First-principles data

PBEsol gives Al4 In3 Sb7 in #160 a mean electron mass of 0.04 m_e.
r2SCAN+SOC predicts that Y2Rh3Ge in R-3m has a density of states within about 0.2 eV of the Fermi level of 0.523 states/eV per atom.
r2SCAN+SOC predicts that Hg1 Ta8 in #139 has a volume of 18 Å³/atom.
PBEsol gives Ag3 Rb1 Te2 in #164 (biaxial ε_∥ = +1.6%, (0001) plane) a volume of 34 Å³/atom. In experiments on unstrained Ag3 Rb1 Te2 (C2/m), the volume is 28.47 Å³/atom (diffraction).
DSH gives K1 S3 Tl1 in #36 (shear strain of +3.38% between the [001] and [010] directions) a calculated smallest direct gap of 2.413 eV.
EAM (force field) predicts that Co2AgAl in P3m1 (-1% uniaxial strain along [1-100]) has an energy relative to the unstrained cell of 0.551 meV/atom and a uniaxial stress, positive in tension of -1.253 GPa.
PBEsol predicts that Ge5 Pb1 in #156 (remark: doubtful; metallic, and in good metals electrons carry most of the heat; the lattice part leaves out scattering by electrons, so may be too high) has a lattice thermal conductivity along the c axis at 300 K of 5.135 W/(m K).
optB88-vdW predicts that ordered Zr0.5Ti0.5B2 in #71 has a density of states within about 0.2 eV of the Fermi level of 0.122 states/eV per atom.
HSE06 gives Ca3Sb2 in P-3m1 a calculated band gap of 0.9 eV.
r2SCAN predicts that ScInSb2Te6 in Imm2 (remark: without LO-TO splitting) has a top optical phonon of 214 cm-1.
HSE06 gives Cd1 S1 Se1 Zn1 in #160 a calculated band gap of 1.8 eV. As measured, Cd0.5Zn0.5S0.5Se0.5 (wurtzite, P63mc) has a band gap of 2.45 eV (film, 300 K, optical transmission).
MACE-MPA-0+D3(BJ) (machine-learned potential) gives Al2 N4 Sc1 Y1 in #12 (biaxial ε_∥ = +1.2%, (010) plane) a volume of 11 Å³/atom.